[a Pourbaix diagram (r2SCAN+rVV10, with tabulated energies of ions and oxides)] Tl2Cd3Se4 (Pmc21): max. dissolved or volatilized atom fraction (O and H not counted, pH 7, E = −0.7 to 0.7 V) = 100 %, V(O-containing solid products)/V(parent) at maximum ΔG_pbx over −0.7 to 0.7 V, pH 7 = 0.0, highest energy above the Pourbaix hull at pH 7 for potentials from −0.7 to 0.7 V = 0.48 eV per atom
[a Pourbaix diagram (r2SCAN+D4, with tabulated energies of ions and oxides)] orthorhombic RhSbSe (Pmn2_1, orthorhombic): max. dissolved or volatilized atom fraction (O and H not counted, pH 7, E = −0.7 to 0.7 V) = 33 %, V(O-containing solid products)/V(parent) at maximum ΔG_pbx over −0.7 to 0.7 V, pH 7 = 1.1, highest energy above the Pourbaix hull at pH 7 for potentials from −0.7 to 0.7 V = 0.38 eV per atom
[a Pourbaix diagram (r2SCAN, with tabulated energies of ions and oxides)] orthorhombic K2Pd3Se4 (Fmmm, orthorhombic): max. dissolved or volatilized atom fraction (O and H not counted, pH 7, E = −0.7 to 0.7 V) = 67 %, V(O-containing solid products)/V(parent) at maximum ΔG_pbx over −0.7 to 0.7 V, pH 7 = 0.0, highest energy above the Pourbaix hull at pH 7 for potentials from −0.7 to 0.7 V = 0.51 eV per atom
[a Pourbaix diagram (r2SCAN+rVV10, with tabulated energies of ions and oxides)] monoclinic Bi2CoIrSe2 (P2_1, monoclinic): max. dissolved or volatilized atom fraction (O and H not counted, pH 7, E = −0.7 to 0.7 V) = 50 %, V(O-containing solid products)/V(parent) at maximum ΔG_pbx over −0.7 to 0.7 V, pH 7 = 1.0, highest energy above the Pourbaix hull at pH 7 for potentials from −0.7 to 0.7 V = 0.60 eV per atom
[a Pourbaix diagram (r2SCAN+rVV10, with tabulated energies of ions and oxides)] trigonal Pb2Bi2Se5 (P-3m1, trigonal): max. dissolved or volatilized atom fraction (O and H not counted, pH 7, E = −0.7 to 0.7 V) = 67 %, V(O-containing solid products)/V(parent) at maximum ΔG_pbx over −0.7 to 0.7 V, pH 7 = 0.0, highest energy above the Pourbaix hull at pH 7 for potentials from −0.7 to 0.7 V = 0.63 eV per atom
[a Pourbaix diagram (r2SCAN, with tabulated energies of ions and oxides)] rhombohedral Ag3NSeO3 (R3c, rhombohedral): max. dissolved or volatilized atom fraction (O and H not counted, pH 7, E = −0.7 to 0.7 V) = 40 %, V(O-containing solid products)/V(parent) at maximum ΔG_pbx over −0.7 to 0.7 V, pH 7 = 0.0, highest energy above the Pourbaix hull at pH 7 for potentials from −0.7 to 0.7 V = 2.07 eV per atom
[a Pourbaix diagram (r2SCAN, with tabulated energies of ions and oxides)] orthorhombic K2PdTe2 (Immm, orthorhombic): max. dissolved or volatilized atom fraction (O and H not counted, pH 7, E = −0.7 to 0.7 V) = 76 %, V(O-containing solid products)/V(parent) at maximum ΔG_pbx over −0.7 to 0.7 V, pH 7 = 0.0, highest energy above the Pourbaix hull at pH 7 for potentials from −0.7 to 0.7 V = 0.86 eV per atom
[a Pourbaix diagram (r2SCAN+rVV10, with tabulated energies of ions and oxides)] K2CuNbS4 (Fddd): max. dissolved or volatilized atom fraction (O and H not counted, pH 7, E = −0.7 to 0.7 V) = 75 %, V(O-containing solid products)/V(parent) at maximum ΔG_pbx over −0.7 to 0.7 V, pH 7 = 0.3, highest energy above the Pourbaix hull at pH 7 for potentials from −0.7 to 0.7 V = 2.20 eV per atom
[a Pourbaix diagram (r2SCAN+rVV10, with tabulated energies of ions and oxides)] orthorhombic Na2PdSe2 (Cmc2_1, orthorhombic): max. dissolved or volatilized atom fraction (O and H not counted, pH 7, E = −0.7 to 0.7 V) = 80 %, V(O-containing solid products)/V(parent) at maximum ΔG_pbx over −0.7 to 0.7 V, pH 7 = 0.0, highest energy above the Pourbaix hull at pH 7 for potentials from −0.7 to 0.7 V = 0.73 eV per atom
[a Pourbaix diagram (r2SCAN+rVV10, with tabulated energies of ions and oxides)] rhombohedral Bi2TeSe2 (R3m, rhombohedral): max. dissolved or volatilized atom fraction (O and H not counted, pH 7, E = −0.7 to 0.7 V) = 60 %, V(O-containing solid products)/V(parent) at maximum ΔG_pbx over −0.7 to 0.7 V, pH 7 = 0.0, highest energy above the Pourbaix hull at pH 7 for potentials from −0.7 to 0.7 V = 0.71 eV per atom
[a Pourbaix diagram (r2SCAN, with tabulated energies of ions and oxides)] trigonal CuInSe2 (P3m1, trigonal): max. dissolved or volatilized atom fraction (O and H not counted, pH 7, E = −0.7 to 0.7 V) = 50 %, V(O-containing solid products)/V(parent) at maximum ΔG_pbx over −0.7 to 0.7 V, pH 7 = 1.0, highest energy above the Pourbaix hull at pH 7 for potentials from −0.7 to 0.7 V = 0.59 eV per atom
[a Pourbaix diagram (r2SCAN+rVV10, with tabulated energies of ions and oxides)] Cs2Ni3Se4 (Fmmm): max. dissolved or volatilized atom fraction (O and H not counted, pH 7, E = −0.7 to 0.7 V) = 100 %, V(O-containing solid products)/V(parent) at maximum ΔG_pbx over −0.7 to 0.7 V, pH 7 = 0.0, highest energy above the Pourbaix hull at pH 7 for potentials from −0.7 to 0.7 V = 0.74 eV per atom
[a Pourbaix diagram (r2SCAN+rVV10, with tabulated energies of ions and oxides)] tetragonal YCuOSe (P4/nmm, tetragonal): max. dissolved or volatilized atom fraction (O and H not counted, pH 7, E = −0.7 to 0.7 V) = 67 %, V(O-containing solid products)/V(parent) at maximum ΔG_pbx over −0.7 to 0.7 V, pH 7 = 0.3, highest energy above the Pourbaix hull at pH 7 for potentials from −0.7 to 0.7 V = 0.36 eV per atom
[a Pourbaix diagram (r2SCAN, with tabulated energies of ions and oxides)] CuHgGaSe3 (C2221): max. dissolved or volatilized atom fraction (O and H not counted, pH 7, E = −0.7 to 0.7 V) = 50 %, V(O-containing solid products)/V(parent) at maximum ΔG_pbx over −0.7 to 0.7 V, pH 7 = 0.0, highest energy above the Pourbaix hull at pH 7 for potentials from −0.7 to 0.7 V = 0.43 eV per atom
[a Pourbaix diagram (r2SCAN+rVV10, with tabulated energies of ions and oxides)] monoclinic BiRuSe (P2_1/c, monoclinic): max. dissolved or volatilized atom fraction (O and H not counted, pH 7, E = −0.7 to 0.7 V) = 33 %, V(O-containing solid products)/V(parent) at maximum ΔG_pbx over −0.7 to 0.7 V, pH 7 = 1.5, highest energy above the Pourbaix hull at pH 7 for potentials from −0.7 to 0.7 V = 0.50 eV per atom